Comparing methods with experiment: band gap

B2 MgHg: calculated: PBE 0.00 eV; r2SCAN+rVV10 0.00 eV; PBEsol 0.00 eV; r2SCAN 0.00 eV; LDA 0.00 eV | expt.: 0 eV (B2, CsCl type, a metal, no gap)
Ba2GdSbO6 double perovskite: calculated: HSE06 5.63 eV; LDA 3.57 eV; PBEsol 3.74 eV; PBE0 5.87 eV; PBE 3.46 eV | expt.: 4.46 eV (UV-Vis reflectance)
kochkarite (PbBi4Te7): calculated: LDA 0.28 eV; revPBE+D3 0.35 eV; optB86b-vdW 0.32 eV; HSE06+D3 0.68 eV; PBE+D3 0.33 eV | expt.: 0.2 eV
Cu2(PO4)(OH) (Pnnm): calculated: r2SCAN 1.16 eV | expt.: 3.43 eV (powder, diffuse reflectance); 3.2 eV (powder)